Compound, Symmetry, System, Functional, Remark, Result, measured
SnSiTe3, #162, (0001) plane strained biaxially by -0.75%, r2SCAN+rVV10, -, lattice parameter along the a axis 7.061 angstrom; c-axis lattice parameter 7.261 angstrom; density ρ 5.610 g/cm³; mean nearest-neighbor separation 2.587 angstrom; distance from silicon to the closest atom in its first coordination shell 2.328 angstrom; longest Si–neighbour distance in the first coordination sphere 2.512 angstrom, -
KCaNb2O6, Cmmm, +4.5% shear strain between [010] and [001], BEEF-vdW, -, theoretical band-gap energy 0.00 eV, -
Hf3S5Se, #8, -, PBEsol0, -, theoretical band-gap energy 2.25 eV, "Hf3S5Se (alloy, P-3m1): band gap 1.73 eV (300 K, optical absorption edge)"
CdTl2MgF6, #123, at p = 6 GPa, HSE, -, lattice parameter along the a axis 4.211 angstrom; c-axis lattice parameter 8.310 angstrom; density ρ 7.432 g/cm³; mean nearest-neighbor separation 2.202 angstrom; distance from fluorine to the closest atom in its first coordination shell 1.899 angstrom; longest F–neighbour distance in the first coordination sphere 2.105 angstrom, -
NpSi, #11, (100) plane strained biaxially by +1.5%, HSE, -, theoretical band-gap energy 0.00 eV, -
Co6RhAg3, #156, -, MACE-MPA-0 (machine-learned potential), -, Hill shear modulus 59.00 GPa; Young's modulus (Voigt–Reuss–Hill average) 156.7 GPa; elastic stiffness coefficient c11 272.9 GPa; elastic stiffness coefficient c12 139.4 GPa; elastic stiffness coefficient c13 78.41 GPa; elastic stiffness coefficient c33 241.7 GPa, -
Ir3Sn4, R-3m, -, optPBE-vdW, -, E_form -0.19 eV per atom, -
InAlGaPdIr2Ta3, #6, uniaxial strain ε = +1.5% along [001], GGA-PBEsol, -, N(E) within ~0.2 eV of E_F 0.447 states/eV per atom; energy difference ΔE with respect to the unstrained lattice 2.236 meV per atom; uniaxial stress (tension positive) 3.168 GPa, -
Cu2Pt3, #166, -, HSE, -, bulk modulus 213 GPa, -
Au2Ag5, #139, -, HISS, "doubtful: the k-mesh, or the interpolation on it, may be too coarse", N(E) within ~0.2 eV of E_F 0.178 states/eV per atom, -
Sc2CI2, #164, -, HSE12s, -, theoretical direct band gap 2.024 eV, -
Au4Cu4Ru, #139, -, GGA-PBEsol, -, E_form 0.15 eV per atom, -
Pd4RuFe3Sc8, #139, uniaxial strain ε = +0.5% along [001], r²SCAN, -, avg. transverse strain ε_T -0.126 %, -
Hf2VCr2N5, R3m, -, r²SCAN, doubtful, net magnetic moment μ 0.20 Bohr magnetons per atom, -
C14 TiCr2, P63/mmc, -1% biaxial strain in the (0001) plane, PET-OMat-S (machine-learned potential), -, energy difference ΔE with respect to the unstrained lattice 2.343 meV per atom; avg. in-plane stress (+ = tension) -2.784 GPa, -
Fe5Pt4Mn, #83, -, PBEsol+DMFT, -, theoretical band-gap energy 0.00 eV, -
Ruddlesden-Popper Sr2SnO4, I4/mmm, at 3 GPa, vdW-DF-cx, -, hole eff. mass (directional harmonic avg.) 1.361 m0, -
Ni2Fe, #164, -, EAM (force field), -, elastic stiffness coefficient c44 55.33 GPa; isotropic Poisson ratio (VRH) 0.320; longitudinal acoustic velocity (polycrystalline average) 5.264 km s⁻¹; transverse elastic wave velocity in the polycrystal 2.710 km s⁻¹; Debye temperature (elastic) 405.0 K, -
Pb2Hg3S2Te3, #8, -, GGA-PBEsol, -, mean atomic volume 31.6 Å³ per atom, -
IrBa3O6, #225, -, HSE, -, net magnetic moment μ 0.30 Bohr magnetons per atom, -
Ni2CoMg5O8, #123, -, MACE-MPA-0 (machine-learned potential), not the ground state, min. optical phonon freq. at Γ (imag. as negative) 122.8 cm^-1, -
Al10WTi, #149, (0001) plane strained biaxially by +1%, PBEsol+DMFT, -, largest lasting magnetic moment of any d shell in the paramagnetic regime 0.403 Bohr magnetons; largest instantaneous d-shell moment m_inst 1.697 Bohr magnetons; mass enhancement factor 1.167, -
CuRh2Te4, Fd-3m, -, GGA-PBEsol, -, E_form -0.34 eV per atom, -
Al6PdCo5, #65, -, r²SCAN, -, net magnetic moment μ 0.20 Bohr magnetons per atom, -